Computed values

MgCd5Se2Te4 (P3m1)
functional: LC-ωPBE
calculated smallest direct gap: 5.674 eV

tetragonal LiRbBr2 (P4/nmm, No. 129)
functional: BEEF-vdW
formation energy from the elements: -1.84 eV/atom

L12 Rh3V
functional: vdW-DF-C09
volume per atom: 13.4 Å³ per atom
measured: volume 13.55 Å³/atom (diffraction)

Pb5CdSe3Te3 (P3m1)
functional: r2SCAN meta-GGA
volume per atom: 30.8 Å³ per atom